compound & space group & functional & remark & result & lab value \\
\hline
tin diiodide & C2/m, no. 12 & RS-DDH+SOC & - & computed smallest direct gap 2.298 eV & SnI2 (layered 2H-PbI2 type (1T) monolayer, P-3m1): band gap = 2.94 eV (monolayer, film, scanning tunnelling spectroscopy) \\
SrCaAlTaO6 & F-43m, no. 216 & DFT-r2SCAN & - & density 6.208 g/cm³; mean distance to the nearest neighbour 2.069 Å; lattice constant a 7.729 Å; mean distance from Sr to its 12 nearest neighbours 2.733 Å; mean distance from Ca to its 12 nearest neighbours 2.733 Å & - \\
LaZrSi3 & P63/mmc, no. 194 & PET-OMAD-S (machine-learned potential) & without LO-TO splitting & highest zone-center phonon 491 cm⁻¹ & - \\
B2PAs & I-42d, no. 122 & PBE0 & - & computed smallest direct gap 2.762 eV & - \\